Computed values

Mo3K2O10 (C2/c) by PBE+D3 → formation enthalpy -2.06 eV per atom
WMnO4 (P2/c) by vdW-DF3-opt2 (remark: in its own antiferromagnetic order) → net spin moment 0.00 μB/atom
hausmannite (Mn3O4) by BEEF-vdW, Reuss's bound, as under hydrostatic pressure → bulk modulus K 105 GPa; vs measured: bulk modulus = 134 GPa (tetragonal spinel, powder, high-pressure XRD)
ZnLiPO4 (Cc) by hybrid DFT (HSE06) → theoretical band-gap energy 6.26 eV
PtAs2 (Pa-3) by optB88-vdW → lattice constant a 6.071 Å; vs measured: a = 5.966 Å (pyrite)
In5CoCe (P4/mmm) by r²SCAN+D3 (remark: in its own antiferromagnetic order) → net spin moment 0.00 μB/atom
rhombohedral Bi2Te3 by LAK → theoretical band-gap energy 0.92 eV; vs measured: band gap = 0.15 eV (300 K)
AuCu3-type In3Yb by B3LYP → Debye temperature 165 K
wittichenite Cu3BiS3 by optB88-vdW → lattice constant a 6.739 Å, cell length b 7.553 Å, c 10.650 Å; vs measured: a = 6.706 Å (300 K, powder XRD, on the paper's own axes)
LiV3O8 (P21/m) by PBEsol, harmonic, on the crystal relaxed again in that → top Γ-point phonon frequency ν_max with the long-range dipole-dipole (LO-TO) correction 1041 cm^-1
In2Au (Fm-3m) by AM05 → atomic volume 23.3 Å^3/atom; vs measured: volume = 22.91 Å³/atom (diffraction)
B6P (R-3m) by revPBE+D3 → lattice constant a 5.938 Å, c 11.703 Å; vs measured: a = 5.984, c = 11.85 Å (rhombohedral, hexagonal axes)
hexagonal Mn5Si3 (P6_3/mcm) by DFT (PBE) → net spin moment 0.19 μB/atom
cubic Y2O3 (Ia-3) by r²SCANh → C33 227 GPa, C44 76.4 GPa, C66 76.4 GPa; vs measured: C44 = 74.6 GPa (cubic)
orthorhombic Fe7C3 (Pnma) by r²SCAN+D3 → formation enthalpy 0.17 eV per atom
A-type Pr2O3 (P-3m1) by DFT (PBE) (remark: 4f levels left out) → theoretical direct gap E_g^dir 4.10 eV